DFT results

* rutile-type manganese(II) fluoride: GGA-PBE isotropic shear modulus 27.2 GPa, isotropic Young's modulus 73.6 GPa, isotropic Poisson's ratio 0.354, elastic constant C11 97.0 GPa, elastic constant C12 74.8 GPa, elastic constant C13 68.9 GPa [measured: shear modulus = 29.99 GPa (rutile, 293 K, Hill average of single-crystal constants, pulse ultrasonic), Poisson's ratio = 0.349 (rutile, 293 K, Hill average of single-crystal constants, pulse ultrasonic), C11 = 102.4 GPa (rutile, single crystal, 300 K, ultrasonic velocity), C12 = 78 GPa (rutile, single crystal, resonance frequency), C13 = 70.9 GPa (rutile, single crystal, ultrasonic light diffraction)]
* NaYTe₄O₁₀ (space group P4₂/nbc): B3LYP volume 17.8 Å³ per atom [measured: volume = 16.82 Å³/atom (298 K, diffraction)]
* type-a potassium copper fluoride: LDA (remark: without LO-TO splitting) highest zone-center phonon frequency 483 cm⁻¹
* Sc₃CrO₆ (space group R3̄): LDA (remark: the highest of several in any direction) LO phonon at Γ 724 cm⁻¹
* iridium triarsenide (IrAs₃) (space group Im3̄): GGA-PBE isotropic shear modulus 84.5 GPa, isotropic Young's modulus 208 GPa, isotropic Poisson's ratio 0.232, elastic constant C11 252 GPa, elastic constant C12 68.2 GPa, elastic constant C13 68.2 GPa
* CuNb₃O₈ (space group P2₁/c): r²SCAN lattice constant a 7.523 Å, lattice constant b 5.047 Å, lattice constant c 15.314 Å, cell angle β 107.35 degrees [measured: a = 7.536 Å (powder X-ray diffraction, on the paper's own axes)]
* bismuth zinc oxyborate (Bi₂ZnB₂O₇) (space group Pba2): optB86b-vdW lattice constant a 10.849 Å, lattice constant b 10.980 Å, lattice constant c 4.923 Å [measured: a = 10.823, b = 11.016, c = 4.884 Å (293 K, diffraction, on the paper's own axes)]
* platinum diselenide (PtSe₂) (space group P3̄m1): r2SCAN+rVV10, harmonic (remark: without LO-TO splitting) highest zone-center phonon frequency 227 cm⁻¹